Calculated properties

Calculations on AlB2-type TiB2 with DFT-r2SCAN yield a lattice constant a of 3.025 Å, a lattice constant c of 3.222 Å, a density of 4.519 g/cm³, a mean distance to the nearest neighbour of 1.956 Å and a mean distance from B to its 3 nearest neighbours of 1.746 Å. Experiment gives it a = 3.03, c = 3.23 Å and a density of 4.5 g/cm³ (pore-free).
Calculations on Li3InAl2Te6 (I-4, No. 82) with DFT-r2SCAN yield a lowest optical phonon at the zone centre (negative if imaginary) of 34.32 cm⁻¹, a mean electronic relative permittivity of 5.865, a long-wavelength refractive index (mean over directions) of 2.422 and a birefringence (extraordinary less ordinary index) of 0.073.
Calculations on V4MoAl (P4/mmm, No. 123) with MACE-MPA-0 (machine-learned potential) yield a volume of 14.0 Å³ per atom.
With SOGGA, we obtain for NbNiCo4 (F-43m) a calculated band gap of 0.00 eV.
Calculations on Ba2Mg2SeS3 (Pmm2, No. 25) with DSH yield a calculated band gap of 3.74 eV.
With DFT-r2SCAN, we obtain for ZnSnP2 (P-4m2, No. 115) (under an applied pressure of 8 GPa) a mean lattice thermal conductivity at 300 K of 57.05 W/(m K), a lattice thermal conductivity across the c axis at 300 K of 59.37 W/(m K), a lattice thermal conductivity along the c axis at 300 K of 52.40 W/(m K) and a mean lattice thermal conductivity at 300 K with a single isotope of each element of 69.91 W/(m K). Measurements on ZnSnP2 (I-42d) at ambient pressure find a thermal conductivity of 4.2 W/(m K) (polycrystal, 300 K, flash thermal diffusivity).
Calculations on ZrMnPt (P4/nmm, No. 129) with PET-OMat-S (machine-learned potential) (remark: not the ground state; without LO-TO splitting) yield a top optical phonon of 217 cm⁻¹.
With DFT-r2SCAN, we obtain for V2W (I4/mmm, No. 139) (at the lattice parameters of Ta2W) a lowest optical phonon at the zone centre (negative if imaginary) of 141.5 cm⁻¹.
With DFT-PBEsol, we obtain for Cu4Ni2Sn3Sb3 (R32) (+3% biaxial strain in the (11-20) plane) (remark: without LO-TO splitting) a top optical phonon of 216 cm⁻¹.
With evGW0@PBEsol, we obtain for ZnSiN2 (I-42d, No. 122) (under an applied pressure of 5 GPa) a calculated band gap of 4.79 eV.
Calculations on InGaAl2N4 (Amm2, No. 38) ((001) in-plane biaxial strain of -1.5%, no out-of-plane cell relaxation) with DFT-HSE06 yield a calculated smallest direct gap of 3.037 eV.
With DFT-HSE06, we obtain for CaGe2O5 (P-1) a lowest optical phonon at the zone centre (negative if imaginary) of 92.05 cm⁻¹.
Calculations on Ni4Au (R-3m, No. 166) (under an applied pressure of 8 GPa) with DFT-HSE06 (remark: doubtful: the cell isn't fully relaxed) yield a volume of 12.3 Å³ per atom.
With DFT-r2SCAN, we obtain for TiV2Ru (F-43m, No. 216) a density of states within about 0.2 eV of the Fermi level of 1.137 states/eV per atom, a mean Fermi velocity of 3.772 10⁵ m/s, a Drude plasma energy (mean over directions) of 6.288 eV and a resistivity times mean free path, ρλ (mean over directions) of 5.902 10⁻¹⁶ Ω m².
With vdW-DF-cx, we obtain for MgPtPd2 (P4/mmm) (-1% biaxial strain in the (001) plane) a density of states within about 0.2 eV of the Fermi level of 0.981 states/eV per atom, a mean Fermi velocity of 3.745 10⁵ m/s, an energy relative to the unstrained cell of 1.544 meV/atom and a mean in-plane stress, positive in tension of -1.410 GPa.
Calculations on SrZnSn (P63/mmc) with DFT-r2SCAN yield an energy of formation of -0.62 eV per atom.
With DFT-r2SCAN, we obtain for Ag2CuAsTe4 (I-4, No. 82) (ε_biax = +1% in the (110) plane) a calculated band gap of 0.00 eV.
Calculations on Ba2AlNbO6 (Fm-3m, No. 225) with DFT (LDA) yield a calculated band gap of 2.97 eV.
With DFT-PBEsol, we obtain for LaCdAsO (P4/nmm, No. 129) a mean electron mass of 0.24 electron masses.
With DFT-r2SCAN, we obtain for CsRb2Au3As2 (R-3m, No. 166) a lattice constant a of 6.435 Å, a lattice constant c of 20.82 Å, a density of 6.971 g/cm³ and a mean distance to the nearest neighbour of 2.927 Å.
Calculations on Mg2SiO4 (Fddd, No. 70) with DFT-r2SCAN yield an energy relative to the Fd-3m structure of 49.55 meV/atom.
Calculations on Li2AgGa3O6 (C2/m) with DFT-HSE06 yield a calculated band gap of 4.11 eV.
Calculations on CrWPt8Pd2 (Fmmm, No. 69) with DFT-r2SCAN yield a volume of 15.0 Å³ per atom.
Calculations on La3AlO (Pm-3m, No. 221) (sheared by +1.12% between the [110] and [001] axes) with DFT-r2SCAN yield a density of states within about 0.2 eV of the Fermi level of 0.563 states/eV per atom, a Drude plasma energy (mean over directions) of 3.851 eV, a resistivity times mean free path, ρλ (mean over directions) of 18.82 10⁻¹⁶ Ω m², an energy relative to the unstrained cell of 0.370 meV/atom and a shear stress of 0.413 GPa.